DFT results

formula & symmetry & system & theory & remark & result & lab value \\
\hline
GeSi$_8$C & R3m & [11$\bar{2}$0] axis strained uniaxially by -4.5% & SevenNet-l3i5 (machine-learned potential) & - & volume 18.4 Å³/atom & - \\
KAg$_3$CdC$_6$N$_6$ & P312 & ε$_{biax}$ = +0.5% in the (0001) plane & r²SCAN & - & lattice constant a 6.798 Å; lattice constant c 8.460 Å; density 3.096 g/cm³; mean distance to the nearest neighbour 1.488 Å; shortest distance from N to its first shell of neighbours 1.165 Å; longest distance from N to its first shell of neighbours 1.165 Å & - \\
W & Pm-3n & -1.5% uniaxial strain along [110], other dimensions held & GFN1-xTB (tight binding) & - & energy relative to the unstrained cell 4.904 meV/atom; uniaxial stress, positive in tension -6.216 GPa & - \\
stannite BeCu$_2$SnS$_4$ & - & - & mBEEF & doubtful: it includes the strain energy of another functional's geometry & formation energy -0.55 eV/atom & - \\
ZnMn$_2$TiO$_6$ & R3 & ε$_{biax}$ = +1.5% in the (0001) plane & rMS-RPBEl & - & largest spin moment on one atom 4.411 μB & - \\
Hf$_2$Mn$_3$Ir & R$\bar{3}$m & magnetic ordering: UUD & MS-B86bl & - & magnetic moment 0.34 μB/atom & - \\
FrCsNaSb & P$\bar{3}$m1 & - & B1WC & - & volume 45.0 Å³/atom & - \\
CaRuCoO$_6$ & P$\bar{3}$1m & - & PBEsol & - & density 4.631 g/cm³; mean distance to the nearest neighbour 1.925 Å; lattice constant a 5.019 Å; lattice constant c 9.733 Å; mean distance from the Ca site to its 6 nearest neighbours 2.366 Å & - \\
BaAg$_4$Sb$_2$ & R$\bar{3}$m & - & PBEsol & - & density of states within about 0.2 eV of the Fermi level 0.184 states/eV per atom & - \\
Sc$_3$Pd$_2$GaSn$_3$ & P$\bar{6}$ & - & r²SCAN & - & formation energy -0.74 eV/atom & - \\
AgCo$_4$ & I4/m & lattice parameters set to RhCo$_4$ values & BEEF-vdW & - & magnetic moment 1.29 μB/atom & - \\
VFeCoAg & Pmmm & - & PBEsol & doubtful & formation energy 0.23 eV/atom & - \\
wurtzite CdTe & P6$_3$mc & ε$_{biax}$ = +1.6% in the (10$\bar{1}$0) plane & MACE-MPA-0+D3(BJ) (machine-learned potential) & - & volume 35.6 Å³/atom & unstrained CdTe (F-43m): volume 34.01 Å³/atom (diffraction) \\
Sc2FeIr2CoAl2 & P-4m2 & - & PBEsol & - & density 9.576 g/cm³; mean distance to the nearest neighbour 2.622 Å; lattice constant a 4.289 Å; lattice constant c 6.063 Å; mean distance from the Sc site to its 8 nearest neighbours 2.626 Å & - \\
TiO$_2$ & P6$_3$/mmc & at a pressure of 2 GPa & PBEsol+U & - & theoretical smallest direct gap 3.748 eV & TiO2 (anatase, I41/amd) at ambient pressure: smallest direct gap 3.5 eV \\
B-Ta$_2$O$_5$ & C2/c & [100] axis strained uniaxially by -1.5% & GW (G0W0@r²SCAN) & - & theoretical band gap 4.82 eV & unstrained Ta2O5 (phase not stated): band gap 4.2 eV (300 K) \\
Ag$_2$AuIn$_4$ & C2/m & lattice parameters set to Pd$_2$AuIn$_4$ values & PBEsol & - & density of states within about 0.2 eV of the Fermi level 0.348 states/eV per atom & - \\
Ir2GeSi & P4/nmm & - & HSE06 & doubtful: it includes the strain energy of another functional's geometry & formation energy -0.37 eV/atom & - \\
LaNiO2 & P4/mmm & at 10 GPa & r²SCAN & - & change in volume -5.546 % & - \\
Ca$_3$Cd$_4$In$_2$ & C2/m & - & PBEsol & - & density of states within about 0.2 eV of the Fermi level 0.417 states/eV per atom & - \\
Pb$_2$Cd$_2$SnSe$_5$ & P$\bar{1}$ & at a pressure of 4 GPa & HSE06 & - & theoretical smallest direct gap 1.323 eV & - \\
YGeSi & Cmcm & - & HISS & - & volume 20.6 Å³/atom & - \\
KCN & R3m & - & PBEsol & - & volume 18.7 Å³/atom & - \\
BaLuCuS$_2$Te & Cmcm & - & PBEsol & - & theoretical band gap 0.40 eV & - \\